Calculated properties

According to r²SCAN, monoclinic ordered Ba0.75Sr1.25Bi2O5 (Pm, monoclinic) has an enthalpy of formation of -2.14 eV atom⁻¹.
At the r²SCAN level, a Co substitutional on Sn (Co_{Sn}) in ilmenite-type SnCaO3 (sublattice concentration 1/8) (remark: doubtful) shows a theoretical largest energy gap near the Fermi level of 1.379 eV. Measurements on undoped SnCaO3 (R-3) find a band gap of 4.4 eV (powder, optical absorption).
According to r2SCAN+D3(BJ), the (001) facet of orthorhombic CV2 (Pbcn, orthorhombic) (5.0 Å slab) has a surface energy γ of 3.88 J/m².
At the HSE03 level, an Ir substitutional on Pt (Ir_{Pt}) in tetragonal ZnPt2MgBa (I-4m2, tetragonal) (sublattice concentration 1/10) shows a DOS within ~0.4 eV of EF of 0.306 states/eV per atom.